Simulation summary

hybrid DFT (HSE06) gives the indium aluminum oxide InAlO3 in R32 a calculated widest gap near the Fermi level of 3.998 eV and a calculated gap between filled and empty levels of 3.998 eV.

hybrid DFT (HSE06) predicts that a neutral vacant boron site (VB) in boron nitride (BN) in I-4m2 (under -2% of biaxial strain in the (001) plane, 32-atom cell) has a calculated widest gap near the Fermi level of 3.235 eV, a calculated gap between filled and empty levels of 1.659 eV, a net spin moment of the cell of 2.997 μB and a largest spin moment on one atom of 0.483 μB. Experiment gives undoped BN (P63/mmc) an optical gap of 5.96 eV (luminescence excitation).

HSE06@PBE predicts that a potassium dopant on a sodium site (KNa) in villiaumite (sodium fluoride) (1 in 16) has a calculated widest gap near the Fermi level of 8.356 eV and a calculated gap between filled and empty levels of 8.356 eV. Experimentally, undoped NaF (Fm-3m) has a band gap of 11.5 eV.

DFT (PBEsol) gives the zinc cadmium indium sulfide ZnCdIn4S8 in I-4m2 a calculated widest gap near the Fermi level of 1.145 eV and a calculated gap between filled and empty levels of 1.145 eV.

r²SCAN0 gives a neutral vacant zinc site (VZn) (site 1 of 4) in GeN8Si3Zn4 in P1 (32-atom cell) a calculated widest gap near the Fermi level of 2.555 eV, a calculated gap between filled and empty levels of 1.927 eV, a net spin moment of the cell of 2 μB and a largest spin moment on one atom of 0.584 μB.

PW91 gives a neutral vacant chlorine site (VCl) (6-fold site) in Suzuki-type Cl8Li6Mg (30-atom cell) a calculated widest gap near the Fermi level of 3.759 eV and a calculated gap between filled and empty levels of 0.313 eV.

r²SCAN+rVV10 gives demicheleite-(Cl) (bismuth sulfochloride) a calculated widest gap near the Fermi level of 2.069 eV and a calculated gap between filled and empty levels of 2.069 eV. In experiments on it, the band gap is 1.9 eV (powder).

HSE06@PBE gives a neutral vacant oxygen site (VO) in lithium niobite (LiNbO2) (32-atom cell) a calculated widest gap near the Fermi level of 1.800 eV and a calculated gap between filled and empty levels of 1.800 eV.

rSCAN gives manganese sulfide (MnS) in R-3m a calculated widest gap near the Fermi level of 1.595 eV and a calculated gap between filled and empty levels of 1.595 eV.

DFT (PBE) gives a neutral Zn-on-Hg antisite (site 3 of 3) in MgHg3Zn2S6 in P3m1 (36-atom cell) a calculated widest gap near the Fermi level of 0.355 eV and a calculated gap between filled and empty levels of 0.355 eV.

PBE0 predicts that a manganese dopant on a scandium site (MnSc) (site 3 of 3) in indium scandium nitride InSc3N4 in Pmm2 (under +2% of biaxial strain in the (001) plane ({10-10} on the underlying hexagonal axes), 1 in 12) has a calculated widest gap near the Fermi level of 2.318 eV, a calculated gap between filled and empty levels of 2.318 eV, a net spin moment of the cell of 4 μB and a largest spin moment on one atom of 3.496 μB.

DFT (PBE) predicts that Cl2CsO6Rb in R3m has a calculated widest gap near the Fermi level of 5.315 eV and a calculated gap between filled and empty levels of 5.315 eV.

hybrid DFT (HSE06) predicts that a sulfur dopant on a selenium site (SSe) (site 4 of 6) in tungsten molybdenum selenide WMo2Se6 in Cm (1 in 18) has a calculated widest gap near the Fermi level of 1.286 eV and a calculated gap between filled and empty levels of 1.286 eV.

hybrid DFT (HSE06) gives neutral zinc on the tungsten site (ZnW) in barium zinc tungstate (Ba2ZnWO6) in Fm-3m (40-atom cell) a calculated widest gap near the Fermi level of 3.701 eV and a calculated gap between filled and empty levels of 0.000 eV.

r²SCAN+D3(BJ) predicts that Zn substituting for Al in GaAlO3 in R-3 (25% Zn) has a calculated widest gap near the Fermi level of 4.203 eV and a calculated gap between filled and empty levels of 0.000 eV. Measurements on GaAlO3 (alloy, R-3c) find a band gap of 6.45 eV (film, XPS energy-loss onset).

mBJ gives Ge substituting for Si in SiO2 in C2/c (1 in 12) a calculated widest gap near the Fermi level of 8.071 eV and a calculated gap between filled and empty levels of 8.071 eV. Experimentally, undoped SiO2 (quartz, P3121) has a band gap of 9.0 eV (approximate).